Calculations on RaBa2WO6 [I4/m] with DFT-HSE06 yield a computed energy gap of 4.0 eV.
With DFT-HSE06, we obtain for TlAuF4 [I4/mcm] a computed energy gap of 2.4 eV.
Calculations on HfTiO4 [C2/m] with DFT-r2SCAN yield a formation enthalpy of -3.5 eV/atom. In the lab, HfTiO4 (orthorhombic alpha-PbO2 type, disordered, Pbcn) shows a formation enthalpy of -2034 kJ/mol (powder, 298 K, oxide-melt solution calorimetry with tabulated oxide enthalpies).
With r2SCAN+rVV10, we obtain for Cs3(SeO4)F [P-43m] a formation enthalpy of -1.9 eV/atom.
With DFT-r2SCAN, we obtain for Tc2OsBe3 [P63/mmc] a formation enthalpy of -0.2 eV/atom.
With PET-MAD corrected by r2SCAN, by classical dynamics at 300 K, we obtain for λ-ditantalum pentoxide (temperature: 1200) a linear expansion coefficient α at room temperature from MD with a DFT-corrected force field of 5.6 ppm/K.
With r2SCAN+U, we obtain for FeVO2(OH)2 [Fdd2] a highest magnetic moment on any atom of 3.95 μ_B, a volume magnetization μ0M of 0.00 T and an E(lowest non-FM order) − E(FM) of -87 meV per magnetic atom.
With DFT-r2SCAN, we obtain for BaRuSbF [P4/mmm] a calculated density of 6.87 g/cm3, a formation energy with respect to competing phases of 24 meV per atom, an E_coh per atom of 4.85 eV/atom and a density of states at the Fermi energy of 0.28 per eV per atom.